crystal & symmetry & case & theory & remark & result & expt. \\
\hline
C15 YAl$_2$ & - & - & rev-vdW-DF2 & doubtful & N(E) within ~0.4 eV of E$_F$ 0.498 states/eV per atom & - \\
LiAg$_2$ & P$\bar{3}$m1, trigonal & - & PBE & - & cell parameter a 2.906 Å; lattice constant c 6.953 Å & - \\
NbS$_2$ & P6$_3$/mmc, hexagonal & point defect Bi$_{\mathrm{Nb}}$, 1 in 8 & vdW-DF & doubtful: the cells may differ in a second way, such as a distortion that only some of them made, so their differences needn't come from the stated change & N(E) within ~0.4 eV of E$_F$ 0.545 states/eV per atom & - \\
Mo$_2$S$_3$Se & P3m1, trigonal & neutral point defect V$_{\mathrm{Se}}$, 24-atom cell, from the pure elements & PBE+D3(BJ) & - & ΔE$_f$ 2.74 eV & - \\
rock salt InP & Fm$\bar{3}$m, cubic & (0 0 1)-oriented surface, 16.4 Å film & PBE & - & γ$_{surf}$ 0.39 J/m2 & InP (F-43m): surface energy 0.86 J/m² (single crystal, (110) face, indentation bend fracture) \\
Li$_3$Ga$_2$ & R$\bar{3}$m, rhombohedral & (0001)-oriented surface, 4.6 Å film & PBE & - & N(E) within ~0.2 eV of E$_F$ 0.520 states/eV per atom & - \\
Zr$_3$S$_2$Se$_2$Te$_2$ & C2, monoclinic & - & rVV10 & - & V/N 27.6 Å³/atom & - \\
Heusler TiCo$_2$Sn & Fm$\bar{3}$m, cubic & point defect Al$_{\mathrm{Sn}}$, 1 in 8 & r²SCAN & - & N(E) within ~0.4 eV of E$_F$ 0.282 states/eV per atom; spin polarization around the Fermi energy 73.77 %; M$_{tot}$ per cell 15 Bohr magnetons; max. atomic spin moment m$_s$ 1.198 Bohr magnetons & - \\
Cu6TaNbTe8 & P-42m & neutral Ta-on-Cu antisite (site 2 of 3), 32-atom cell & PBE & doubtful: the moment doesn't fit the electron count, so bands are partly filled on this k-mesh & M$_{tot}$ per cell 0.875 Bohr magnetons; max. atomic spin moment m$_s$ 0.285 Bohr magnetons & - \\
CaGe$_2$ & P6$_3$mc, hexagonal & (11$\bar{2}$0)-oriented surface, 8.0 Å film & PBE & - & calculated smallest direct gap 0.562 eV & - \\
SnO2 & P3221 & (0001) surface, 8.3 Å film & PBEsol & - & electron affinity χ 5.61 eV & SnO2 (P42/mnm): electron affinity 4.8 eV \\
half-Heusler TiNiSn & - & neutral point defect V$_{\mathrm{Ti}}$, 24-atom cell, from the pure elements & PBEsol & - & ΔE$_f$ 3.95 eV & - \\
MoPtNi & Imm2, orthorhombic & neutral point defect Mo$_{\mathrm{Ni}}$, 27-atom cell, from the pure elements & PBEsol & - & ΔE$_f$ 1.10 eV & - \\
In6TeSSe4 & Cm, no. 8 & isolated sheet, 1L & LDA & - & CBM effective mass 0.17 m₀ & - \\
TiCrH & Amm2 & - & PBE & doubtful: it includes the strain energy of another functional's geometry & ΔH$_f$ -0.04 eV/atom & - \\
L21-TiNi$_2$Al & - & - & PBE & - & cell parameter a 5.898 Å & a = 5.87 Å \\
ZnInAlS$_4$ & R3m, rhombohedral & (11$\bar{2}$0)-oriented surface, 9.9 Å film & r2SCAN+rVV10 & - & electron affinity χ 4.31 eV & - \\
SnGe$_3$ & Fmm2, orthorhombic & - & r²SCAN & - & cell parameter a 4.168 Å; cell length b 9.999 Å; lattice constant c 10.46 Å & - \\
CdSe & Fm-3m & (001) surface, 11.5 Å film & LDA & doubtful: it includes the strain energy of another functional's geometry & γ$_{surf}$ 0.43 J/m2 & - \\
NbVO$_5$ & Cm, monoclinic & (0 1 0)-oriented surface, 7.4 Å film & r2SCAN+D3(BJ)-ATM & - & ionization energy 7.31 eV & - \\
AlIn$_3$ & I4/mmm, tetragonal & - & LDA & - & N(E) within ~0.4 eV of E$_F$ 0.407 states/eV per atom & - \\
lonsdaleite-type Sn & - & (0001)-oriented surface, 3.8 Å film, hydrogen-capped & vdW-DF-C09 & - & electron affinity χ 4.30 eV & - \\
Zr$_3$Nb$_2$Ga$_3$ & P6$_3$/mcm, hexagonal & point defect Sn$_{\mathrm{Ga}}$, 1 in 12 & r2SCAN+rVV10 & - & N(E) within ~0.4 eV of E$_F$ 0.531 states/eV per atom & - \\
TiS$_2$ & P$\bar{3}$m1, trigonal & sheet, 4 layers & optB86b-vdW & - & E$_{vac}$ − E$_F$ 5.97 eV & - \\